[r2SCAN+U, at the ground state's structure] gadolinium oxyorthosilicate (P21/c, monoclinic): Ce(III) 5d level depth below EC (est.) = 0.59 eV
[r2SCAN meta-GGA] zinc oxysulfate (P21/m, monoclinic): crystallographic density Dx = 3.89 g/cc, E_compound − E_competing phases = 6 meV atom⁻¹, cohesive energy Ec = 4.13 eV atom⁻¹
[r2SCAN meta-GGA] Th6Mn23-type Hf6Co23(1 1 0): r2SCAN E_ads(NH3, molecular) = -1.42 eV
[r2SCAN+rVV10] InGaTeSe (P-6m2, hexagonal): net magnetization = 0.00 Bohr magnetons per atom
[RPBE] TiVO3 (R-3), (01-12) surface: energy of oxygen adsorption with the revised Perdew–Burke–Ernzerhof (RPBE) functional = -0.81 eV, adsorption energy of CO calculated with the RPBE functional = -0.84 eV, RPBE adsorption energy of O relative to that of CO = 0.03 eV
[HSE06 hybrid DFT] TlSbP2Se6 (P21, monoclinic): calculated Eg^dir = 2.12 eV, calculated band gap including spin-orbit coupling = 1.98 eV [experiment: band gap = 1.68 eV (powder, diffuse reflectance)]
[HSE06 with spin-orbit coupling] bismuth indium sulfide BiInS2 (P21/m, monoclinic): calculated VBM–CBM gap = 0.00 eV
[r2SCAN meta-GGA] intermetallic CaEuIn (Pnma, orthorhombic): volume = 33.1 A^3/atom
[r2SCAN+rVV10] Gd3GaO6 (Cmc21): modulus of rigidity (G) = 63 GPa, modulus of elasticity = 166 GPa
[r2SCAN meta-GGA] intermetallic Hf2ZnAl3 (P63/mmc, hexagonal): net magnetization = 0.00 Bohr magnetons per atom
[r2SCAN+rVV10] intermetallic TiTa4Nb4(3 0 1) (I4/mmm, tetragonal): specific surface energy = 2.59 J/m²
[r2SCAN+rVV10] Sc2AsTe(10-17) (R-3m, rhombohedral): specific surface energy = 0.92 J/m²
[HSE06 hybrid DFT] NaC5H2O5N3·2H2O (P21/m, monoclinic): formation energy per atom = -0.49 eV atom⁻¹
[r2SCAN meta-GGA] actinium titanium germanide AcTiGe3 (P63/mmc, hexagonal): modulus of rigidity (G) = 66 GPa, modulus of elasticity = 161 GPa
[r2SCAN+rVV10] intermetallic Th2Au (I4/mcm, tetragonal): formation energy per atom = -0.45 eV atom⁻¹
[r2SCAN meta-GGA] CuGa3As2Te2 (P-4m2, tetragonal): electronic part of the relative permittivity at the r²SCAN level = 12.58
[r2SCAN+rVV10] lanthanum scandium telluride La4ScTe5 (R-3m, rhombohedral): bulk elastic modulus = 62 GPa
[r2SCAN+U+rVV10] silver copper fluoride AgCuF3 (P21/c, monoclinic), (0 0 1) face: specific surface energy = 0.59 J/m²
[r2SCAN+rVV10] Rb3Mg2Br7 (I4/mmm): crystallographic density Dx = 3.76 g/cc, E_compound − E_competing phases = 11 meV atom⁻¹, cohesive energy Ec = 3.24 eV atom⁻¹
[r2SCAN (on a learned potential's structures, which DFT didn't relax again where its forces were small, with any size correction from that potential's own relaxations)] TiGe2O6 (P42/mnm, tetragonal), ion: Cu, by: interstitial, directions: 1: interstitial Cu migration barrier along the lowest-energy path = 0.615 eV
[r2SCAN meta-GGA] intermetallic Fe2Co2Al (I4/mmm, tetragonal) (remark: the magnetic order is undecided): net magnetization = 1.55 Bohr magnetons per atom
[r2SCAN meta-GGA] vanadium aluminum carbide V5AlC2 (Immm, orthorhombic): net magnetization = 0.00 Bohr magnetons per atom
[HSE06 hybrid DFT] strontium lutetium sulfide SrLu2S4 (Pnma, orthorhombic): calculated Eg^dir = 2.53 eV, calculated band gap including spin-orbit coupling = 2.51 eV
[r2SCAN meta-GGA] Zr2Cu (C2/m): net magnetization = 0.00 Bohr magnetons per atom